With HSE, we obtain for Ti₂NbP (Cmcm) a mean density of states in a window of roughly ±0.4 eV centred on E_F of 0.506 states/eV per atom, an arithmetic mean of the Voigt and Reuss shear moduli of 99.00 GPa, a VRH-averaged elastic modulus E of 251.8 GPa, a maximum zone-centre vibrational frequency of the computational cell of 426.1 cm⁻¹, a Voigt-Reuss-Hill Poisson ratio ν_VRH of 0.271 and a polycrystalline P-wave velocity of 7.287 km s⁻¹.
With GGA-PBEsol, we obtain for the (010) face of B₃PAsSb (Cm) (8.5 Å slab) an E_surf of 1.55 J/m².
Calculations on Mg substituting for In in InGaZnO4 (Cmcm) (1 in 4) with GGA-PBEsol yield a calculated widest band gap in the vicinity of the Fermi level of 1.305 eV and a calculated HOMO-LUMO energy gap ΔE_HL of 0.000 eV. Measurements on undoped InGaZnO4 (R-3m) find a band gap of 3.27 eV (powder, optical gap).
Calculations on RbNbCl6 (R-3) with GGA-PBEsol (remark: doubtful) yield an electron band mass of 1.77 m₀.
Calculations on neutral Sc on the As site in SrScAs (P4/nmm) (48 atoms per supercell) with r²SCAN yield an avg. 1NN radial relaxation around the defect (+ outward, − inward) of -0.042 Å and a maximum change in position of a host atom of 0.345 Å.
With SG4, we obtain for V substituting for Ti (14-fold site) in Ti10Sn7 (P-31m) (1 in 20) a mean density of states in a window of roughly ±0.4 eV centred on E_F of 0.856 states/eV per atom.
Calculations on the (0001) face of iridium (Ir) (P6₃/mmc) (11.1 Å slab) with r²SCAN yield an E_surf of 2.57 J/m².
With r²SCAN, we obtain for the (101̄0) face of Y₃PtAl₃Ge₂ (P6̄2m) (12.0 Å slab) an E_surf of 1.05 J/m².
With r²SCAN, we obtain for neutral vanadium on the Al site in V₂AlN (R3̄m) (28 atoms per supercell) an avg. 1NN radial relaxation around the defect (+ outward, − inward) of -0.031 Å and a maximum change in position of a host atom of 0.035 Å.
With DFT-LDA, we obtain for the (110) face of ZrIrCuAl (F4̄3m) (6.6 Å slab) a vacuum work function of 3.86 eV.
With rev-vdW-DF2, we obtain for Al₄Se₃SCl₄ (P3m1) a bulk modulus of 25 GPa.
Calculations on the (110) face of Au₈Ag (I4/mmm) (12.2 Å slab) with HSE yield a calculated bandgap energy of 0.00 eV.